DFT results

According to PBEsol, NbTa3 (P42/mmc) has a lowest optical phonon at the zone centre (negative if imaginary) of 48.64 cm⁻¹.

According to PET-OMAD-S (machine-learned potential), cubic trinickel silicide (Pm$\bar{3}$m, no. 221) (-1% [110] uniaxial strain) has a volume of 10.3 Å³ per atom.

According to r²SCAN, rhombohedral Hg$_{2}$Zn$_{3}$S$_{2}$Te$_{3}$ (R3m, no. 160) (+3% shear deformation between [1$\bar{1}$00] and [11$\bar{2}$0]) (remark: without LO-TO splitting) has a top optical phonon of 309 cm⁻¹.

According to mBJ, Ga4AlAs5 (I-4) has a hole mass (harmonic mean over directions) of 0.206 m_e.

According to r²SCAN, L12 Mn$_{3}$Ge (Pm$\bar{3}$m, no. 221) (+2.4% [001] uniaxial strain, lateral dimensions fixed) has a density of states within about 0.2 eV of the Fermi level of 0.683 states/eV per atom, a mean Fermi velocity of 2.999 10⁵ m/s, a spin polarisation near the Fermi level of -32.46 %, a largest spin moment on one atom of 3.289 μB, an energy relative to the unstrained cell of 4.734 meV/atom and a uniaxial stress, positive in tension of 4.509 GPa. As measured, unstrained Mn3Ge (Pm-3m) has an ordered moment of 0.87 μB (powder, for Mn, saturation magnetisation per Mn).

According to HSE06, tetragonal magnesium sulfate (I$\bar{4}$, no. 82) (+1% [001] uniaxial strain) has a calculated smallest direct gap of 7.403 eV, an energy relative to the unstrained cell of -0.121 meV/atom and a uniaxial stress, positive in tension of 0.238 GPa.

At the HISS+SOC level, monoclinic Mo$_{2}$ReSSe$_{5}$ (Cm, no. 8) shows a calculated band gap of 0.00 eV.

According to MACE-MPA-0 (machine-learned potential), AgBO2 (I-42d) has an energy of formation of -1.50 eV per atom.

According to r²SCAN, orthorhombic TiCuZnAl (Pmmm, no. 47) has a density of states within about 0.2 eV of the Fermi level of 0.631 states/eV per atom and a mean Fermi velocity of 3.895 10⁵ m/s.

According to PBEsol, rhombohedral Ti$_{2}$W$_{3}$ (R$\bar{3}$m, no. 166) has a calculated band gap of 0.00 eV.

At the LDA (VWN) level, cubic Er$_{3}$InC (Pm$\bar{3}$m, no. 221) (cell parameters taken from Er$_{3}$InO) shows a density of states within about 0.2 eV of the Fermi level of 7.807 states/eV per atom, a spin polarisation near the Fermi level of -89.54 % and a largest spin moment on one atom of 2.616 μB.

At the HSE06 level, trigonal Hf$_{2}$VSSe$_{5}$ (P3m1, no. 156) (cell parameters taken from Hf$_{2}$SnSSe$_{5}$) shows a net moment of 0.11 μB per atom.

According to PET-OMat-S (machine-learned potential), cubic TiNiCuIn (F$\bar{4}$3m, no. 216) has a volume of 14.7 Å³ per atom.

According to r²SCAN, orthorhombic K$_{2}$NaSbS$_{2}$Se$_{2}$ (Fmm2, no. 42) has a mean electron mass of 0.81 electron masses.

According to HSE06, rhombohedral Ge$_{5}$SSe$_{2}$Te$_{2}$ (R3m, no. 160) has a calculated smallest direct gap of 0.485 eV.

According to GLLB-SC, chalcopyrite MgSiN2 (I-42d) (+4.5% uniaxial strain along [110]) has a calculated band gap of 6.61 eV. Experiment gives unstrained MgSiN2 (Pna21) a band gap of 5.6 eV (X-ray emission and absorption).